DFT results

triclinic CaMn$_{4}$O$_{8}$ (space group P$\bar{1}$) | HSE06 hybrid DFT | computed electronic band gap 2.23 eV
orthorhombic Y$_{4}$CN (space group Imma), (001) facet | r2SCAN+rVV10 | surface energy 1.13 J/m²
ThCr2Si2-type LaIr$_{2}$Si$_{2}$ | DFT (PBEsol) | crystal density 11.16 g/cm^3 | D(E$_{F}$) 0.42 per eV per atom
monoclinic CuCoS$_{4}$ (space group P2$_{1}$/c) | r2SCAN meta-GGA (remark: the magnetic order is undecided) | net magnetic moment μ 0.07 μB/atom
tetragonal lithium aluminate (LiAlO$_{2}$) (space group P4$_{1}$2$_{1}$2) | DD-r2SCANH | computed electronic band gap 8.93 eV
triclinic In$_{31}$HfTe$_{16}$S$_{32}$ (space group P1) | r2SCAN+rVV10 | heat of formation -0.62 eV per atom
monoclinic Ba$_{3}$CuAg (space group P2$_{1}$/m) | r2SCAN+rVV10 | crystal density 4.55 g/cm^3 | energy above the lowest-energy combination of other phases 52 meV per atom | atomization energy per atom 2.84 eV per atom | D(E$_{F}$) 0.69 per eV per atom
tetragonal CaPt$_{2}$Al$_{2}$ (space group P4/nmm) | r2SCAN meta-GGA | crystal density 8.72 g/cm^3 | energy above the lowest-energy combination of other phases 7 meV per atom | atomization energy per atom 5.23 eV per atom | D(E$_{F}$) 0.49 per eV per atom
cubic Y$_{2}$AgGa (space group Fm$\bar{3}$m) | r2SCAN meta-GGA | computed electronic band gap 0.00 eV
hexagonal Zn$_{2}$InGaO$_{5}$ (space group P6$_{3}$/mmc) | r2SCAN meta-GGA | E$_{b}$ (hydrogenic donor) 35.1 meV | donor Bohr radius 19.8 Å | static dielectric constant for point-charge screening 10.3
tetragonal NpRhGa$_{5}$ (space group P4/mmm) | r2SCAN meta-GGA | crystal density 9.02 g/cm^3 | energy above the lowest-energy combination of other phases -34 meV per atom | atomization energy per atom 4.00 eV per atom | D(E$_{F}$) 0.32 per eV per atom
Mn2GaC MAX phase (space group P63/mmc), (0001) surface, slab: large | r2SCAN meta-GGA | N adsorption energy (r2SCAN) -0.43 eV | O adsorption energy (r2SCAN) -1.24 eV | r2SCAN adsorption energy of N relative to that of O 0.815 eV
orthorhombic YNiSn (space group Pnma) | r2SCAN meta-GGA | atomic volume 20.3 A^3/atom [measured: volume 20.23 Å³/atom (diffraction)]
rhombohedral InGa(BO$_{3}$)$_{2}$ (space group R$\bar{3}$) | G0W0 with spin-orbit coupling | computed electronic band gap 6.32 eV
trigonal MgGeTeO$_{6}$ (space group P$\bar{3}$1c) | r2SCAN+U, scaled to measurement | Mn²⁺ emission energy (r2SCAN+U) 2.08 eV
Si2ON2 (space group Cmc21), neutral O vacancy, O-rich | r2SCAN meta-GGA | energy of formation 5.93 eV
tetragonal V$_{4}$SiSb$_{2}$ (space group I4/mcm) | r2SCAN meta-GGA | maximum on-site magnetic moment 1.49 Bohr magnetons | magnetisation μ$_{0M}$ 0.00 T | absolute spin polarisation at the Fermi level 0.00 % | E(lowest non-FM order) − E(FM) -89 meV per magnetic atom
tetragonal Ba$_{6}$Zn$_{2}$Ga (space group I4/mmm) | r2SCAN+rVV10 (remark: the magnetic order is undecided) | maximum on-site magnetic moment 0.09 Bohr magnetons | magnetisation μ$_{0M}$ 0.01 T | absolute spin polarisation at the Fermi level 1 % | E(lowest non-FM order) − E(FM) 3 meV per magnetic atom
Sr4FeO6 (space group R-3c) | HSE06 hybrid DFT | computed direct band gap 2.84 eV
cubic NdZn$_{3}$V$_{4}$O$_{12}$ (space group Im$\bar{3}$) | r2SCAN meta-GGA | atomic volume 10.1 A^3/atom
tetragonal Mo$_{3}$Si$_{4}$ (space group I4/mmm), oxygen interstitial | r2SCAN meta-GGA | O binding energy (one added atom) -0.45 eV | ΔV on adding one O atom 11.4 Å^3 | difference in total cell magnetic moment (with minus without one interstitial O atom) 0.00 Bohr magnetons
trigonal Ni$_{2}$V$_{4}$O$_{9}$ (space group P$\bar{3}$c1), (10$\bar{1}$3) facet | r2SCAN+rVV10 | surface energy 1.49 J/m²
Sr3CaO4 (space group Pm-3m), interstitial Ca | r2SCAN, against HSE06's band edges | depth of the defect's deepest level from the nearer band edge 0.81 eV
rhombohedral Pb$_{2}$HfZrO$_{6}$ (space group R3) | r2SCAN meta-GGA | crystal density 8.99 g/cm^3 | energy above the lowest-energy combination of other phases 26 meV per atom | atomization energy per atom 6.21 eV per atom
orthorhombic LiSi$_{3}$P$_{3}$ (space group Pmc2$_{1}$) | r2SCAN meta-GGA | crystal density 2.24 g/cm^3 | energy above the lowest-energy combination of other phases 51 meV per atom | atomization energy per atom 3.95 eV per atom
K(HF)(H2PO4) (space group P21/c) | r2SCAN meta-GGA | atomic volume 11.8 A^3/atom [measured: volume 11.91 Å³/atom (250 K, diffraction)]
orthorhombic HoNiGe$_{3}$ (space group Cmmm), (010) facet | r2SCAN meta-GGA (remark: on (010), next to Ge) | NH$_{3}$ dissociation barrier relative to the adsorbed molecule at the r2SCAN level 0.83 eV | r2SCAN TS energy for NH$_{3}$ dissociation relative to the gas-phase molecule and clean surface -0.166 eV | NH$_{3}$ dissociated-state energy with the fragments next to each other (r2SCAN meta-GGA) -0.82 eV
orthorhombic Ca$_{2}$Ni$_{2}$Cu (space group Immm) | r2SCAN meta-GGA | net magnetic moment μ 0.00 μB/atom
rhombohedral NaTlO$_{2}$ (space group R$\bar{3}$m) | vdW-DF-cx | net magnetic moment μ 0.00 μB/atom
monoclinic Cs$_{3}$CdTe$_{3}$ (space group C2/m) | DFT (PBEsol) | area-averaged γ of the equilibrium crystal shape (ECS) 0.11 J/m² | Wulff area fraction of the main facet family 49 % | flatness of the Wulff construction 1.63 | crystal elongation from the Wulff construction 1.42 | sphericity Ψ of the equilibrium particle shape 0.80 | formation energy E$_{f}$ of 5 nm NPs -0.796 eV per atom
cubic antiperovskite Sr$_{3}$AsN | r2SCAN meta-GGA | crystal density 4.44 g/cm^3 | energy above the lowest-energy combination of other phases 29 meV per atom | atomization energy per atom 3.68 eV per atom
orthorhombic BaAl$_{2}$Te$_{2}$Se$_{2}$ (space group Cccm) | r2SCAN+rVV10 | atomic volume 32.1 A^3/atom